Simulation summary

tetragonal BaAu2P2 in I4/mmm | PBEsol | enthalpy of formation: -0.51 eV per atom
wurtzite cadmium selenide in P63mc, +2% equibiaxial strain in (10-10) | vdW-DF | volume: 31.5 Å3/atom; vs expt.: unstrained CdSe (P63mc): volume = 28.05 Å³/atom (diffraction)
rhombohedral CdGa4Bi4Te in R3m, +1.5% equibiaxial strain in (11-20) | r2SCAN | lattice strain perpendicular to the (11-20) planes: -0.989 %
orthorhombic Ga3Al3P4Bi2 in Pmm2 | r2SCAN (remark: doubtful) | CBM effective mass: 0.13 m_0
SrZrO2Se in P4mm | r2SCAN | volume: 19.6 Å3/atom
cubic MgScNi4 in F-43m | PBEsol | volume: 12.9 Å3/atom
tetragonal Zr2TiZn in P42/mmc | HSE06 | theoretical bandgap energy: 0.00 eV
orthorhombic Cu2CdPbSe2Te2 in Fmm2, under 2 GPa pressure | LDA (remark: without LO-TO splitting) | ω_max(Γ): 220 cm⁻¹
orthorhombic CaMg2S3 in Immm | SCAN+rVV10 | enthalpy of formation: -1.96 eV per atom
rhombohedral Ba2PtSe in R-3m | mBJ | theoretical minimum direct band gap: 2.107 eV
Ni5In in P-62m, on the lattice of Cu5In | HSE06 (remark: doubtful: the cell isn't fully relaxed) | net magnetization: 0.57 μB per atom
tetragonal InGa2Al2N5 in I-4m2 | PET-OMat-S (machine-learned potential) | lowest ω_opt(Γ) (< 0 if imaginary): 104.3 cm⁻¹ | κl,avg (300 K): 58.56 W/m-K | lattice contribution to the thermal conductivity normal to the c axis at 300 K: 74.18 W/m-K | Tr(κL)/3 at 300 K with zero isotopic mass variance: 61.78 W/m-K
cubic TaNiSi in F-43m, +2% equibiaxial strain in (001) | r2SCAN | ρ_calc: 9.764 g cm⁻³ | mean nearest-neighbour (NN) spacing: 2.455 Å | minimum distance from Ni to its nearest neighbors: 2.455 Å | maximum distance from Ni to its first-shell neighbors: 2.455 Å | lattice strain perpendicular to the (001) planes: -1.894 %
8H-SiC in P63mc, at 6 GPa | r2SCAN+D4 | static dielectric constant ε0: 9.8; vs expt.: SiC (phase not stated) at ambient pressure: static permittivity = 9.6 (table mostly at 300 K)
monoclinic Tl2ZrCl4Br2 in C2/m | PET-OMAD-S (machine-learned potential) | volume: 29.2 Å3/atom
monoclinic ZnAl2SeS3 in Cm | r2SCAN | theoretical bandgap energy: 3.10 eV
orthorhombic RhGaS in Pmn21, under uniaxial strain of +2% in the [010] direction | PET-MAD-S 1.6 (machine-learned potential) | lowest ω_opt(Γ) (< 0 if imaginary): 89.06 cm⁻¹
monoclinic Sn2Ge3S2Te3 in Cm, under uniaxial strain of -1% in the [100] direction | HSE06 | lowest ω_opt(Γ) (< 0 if imaginary): 33.09 cm⁻¹
tetragonal Sc6Co2Ni3Pt in I4mm | PET-OMat-S (machine-learned potential) | volume: 16.1 Å3/atom
InB5P4As2 in P3m1 | PBEsol (remark: doubtful: the cell is unstable against strain in DFT) | second-order elastic constant C11: 273.2 GPa | second-order elastic constant C12: 61.34 GPa | second-order elastic constant C13: 14.83 GPa | second-order elastic constant C33: 73.12 GPa | second-order elastic constant C44: -15.86 GPa
tetragonal Ti2Bi in I4/mmm, +3% equibiaxial strain in (100) | HSE06 | lowest ω_opt(Γ) (< 0 if imaginary): 65.32 cm⁻¹
orthorhombic HfAu in Pmma | r2SCAN+SOC | volume: 19.1 Å3/atom
monoclinic Ti4Te3Se in C2 | PBEsol | volume: 19.5 Å3/atom
orthorhombic sulfur (S) in C2221 | r2SCAN+D3(BJ) | theoretical bandgap energy: 1.84 eV; vs expt.: S (native sulfur, Fddd): band gap = 2.6 eV (approximate)